DFT results

compound & symmetry & system & functional & remark & result & measured \\
\hline
rock-salt TiC & Fm-3m & - & PBE & - & unit-cell parameter a 4.335 Å & a = 4.32 Å \\
Ni₂CoSi₆ & Immm, orthorhombic & - & PBE & - & unit-cell parameter a 3.817 Å; cell parameter along the b axis 5.401 Å; lattice parameter c 11.43 Å; density ρ 4.861 g/cm³; mean nearest-neighbor separation 2.324 Å; shortest interatomic distance d_min 2.316 Å & - \\
Fe2CoNi & Cmcm & (001) surface, 8.2 Å film & EAM (force field) & - & surface energy σ 1.66 J m⁻² & - \\
Si₅GeN₈ & I-4, tetragonal & In_Si center (site 2 of 2), 20% In & PBEsol & - & M_tot per cell 0.986 μB; largest on-site spin moment 0.108 μB & - \\
BaSi(100) slab & Cmcm, orthorhombic & 7.4 Å film & r²SCAN+D3(BJ) & - & calculated band gap 0.00 eV & - \\
AlGa3PAs3 & Pm & - & LDA & - & unit-cell parameter a 6.817 Å; cell parameter along the b axis 3.935 Å; lattice parameter c 6.819 Å; density ρ 4.735 g/cm³; mean nearest-neighbor separation 2.390 Å; mean Al–neighbor distance (4 nearest neighbors) 2.413 Å & - \\
BeSO₄ & I-4, tetragonal & V_O⁰ center, 30-atom cell & PBE & - & average nearest-neighbor outward relaxation at the defect site 0.056 Å; maximum displacement of a host atom from its unrelaxed position 0.274 Å & - \\
Cu₃Ni₂(001) slab & C2/m, monoclinic & 12.0 Å film & PBEsol & - & calculated band gap 0.00 eV & - \\
Ti₂WHfO₈ & Cmm2, orthorhombic & Sc_Ti center (site 2 of 2), 1 in 4 & PBE & - & substitution energy E_sub -1.59 eV & - \\
V₂W₂S₅Te₃ & Cm, monoclinic & v_V⁰ center (site 2 of 2), 24-atom cell, from the pure elements & SevenNet-0 (machine-learned potential) & doubtful: it includes the strain energy of another functional's geometry & E_form 3.06 eV & - \\
SnAlNb₆ & Pm-3, cubic & - & r2SCAN & - & average DOS within approximately ±0.4 eV of the Fermi level 1.130 states/eV per atom; frequency of the highest optical mode at Γ in the computed cell 278.1 1/cm & - \\
SnGeS4 & I41/a & - & rVV10 & - & mean atomic volume 24.5 Å³/atom & - \\
Ti₂SrBaO₆ & I4mm, tetragonal & - & rigid-ion Morse (force field) & doubtful & mean atomic volume 12.5 Å³/atom & - \\
β-Y₂Si₂O₇ & C2/m, monoclinic & Yᵢ⁰ center, 33-atom cell, from the pure elements & PBE & - & E_form 4.00 eV & - \\
monoclinic MnLi₂O₃ & - & N_O center (site 2 of 2), 1 in 18 & r²SCAN+rVV10 & - & M_tot per cell 1 μB; largest on-site spin moment 2.479 μB & - \\
FeMnNi₂ & P4/mmm, tetragonal & - & MEAM (force field) & doubtful: it relaxed to a cell whose proportions differ from the given one's by over 8% & bulk modulus B_0 170 GPa & - \\
SnSiGe₂ & P3m1, trigonal & - & PBEsol & - & unit-cell parameter a 4.101 Å; lattice parameter c 6.801 Å; density ρ 4.895 g/cm³; mean nearest-neighbor separation 2.469 Å; shortest distance between non-H atoms 2.411 Å & - \\
Al₆Co & R-3m, rhombohedral & Ga_Al center (site 1 of 3), 1 in 24 & MACE-MPA-0 (machine-learned potential) & - & substitution energy E_sub 0.22 eV & - \\
lonsdaleite-type Sn(0001) slab & - & 7.7 Å film, hydrogen-capped & RPBE & - & IP 4.57 eV & - \\
ReNaO₄ & C2/c, monoclinic & Hᵢ⁰ center, 24-atom cell & r2SCAN & - & maximum displacement of a host atom from its unrelaxed position 0.275 Å & - \\
portlandite CaH₂O₂ & - & nanosheet, 2 layers & r²SCAN+D3(BJ) & - & electron affinity χ 0.65 eV & - \\
TiSi(100) slab & Cmmm, orthorhombic & 12.7 Å film & PBE & - & WF 3.81 eV & - \\
WTaS4 & P-6m2 & neutral W vacancy, 24-atom cell, from the pure elements & SevenNet-l3i5 (machine-learned potential) & doubtful: it includes the strain energy of another functional's geometry & E_form 4.26 eV & - \\
RbNaF2 & P4/mmm & - & SevenNet-l3i5 (machine-learned potential) & doubtful: the cell and its end members may not have kept one structure & ΔE_mix vs. Fm-3m NaF and Fm-3m RbF 139.7 meV per atom & - \\
Zn₂MgS₃ & P3m1, trigonal & - & HSE06 & - & calculated min. direct gap 3.611 eV & - \\
CsCl-type CsH(110) slab & - & 21.8 Å film & PBE & - & electron affinity χ 0.77 eV & - \\
chalcopyrite InAgSe₂(110) slab & I-42d, tetragonal & 8.8 Å film & HSEsol & - & calculated min. direct gap 1.921 eV & bulk InAgSe2 (chalcopyrite, I-42d): band gap 1.24 eV (300 K) \\
Al₂W₃HfC₂ & P3m1, trigonal & Hf_W⁰ center (site 3 of 3), 32-atom cell, from the pure elements & PBE & doubtful: it includes the strain energy of another functional's geometry & E_form -1.56 eV & - \\
SnSiO₄ & Cmmm, orthorhombic & N_O center (3-fold site), 1 in 16 & HSE06@PBE & - & calculated E_LUMO − E_HOMO 2.378 eV; M_tot per cell 1 μB; largest on-site spin moment 0.271 μB & - \\
B3 ZnO(110) slab & - & 11.3 Å film & HSE06@PBE & - & electron affinity χ 4.69 eV & ZnO (wurtzite, P63mc): electron affinity 4.35 eV \\
TiTe₂ & R3m, rhombohedral & nanosheet, 1 layer & PBE+SOC & - & calculated band gap 0.00 eV & bulk TiTe2 (P-3m1): band gap 0 eV (metallic, no gap) \\
BiSb₃Se₄Te₂ & Pm, monoclinic & - & PET-OMAD-S+D3(BJ) (machine-learned potential) & - & bulk modulus B_0 48 GPa & - \\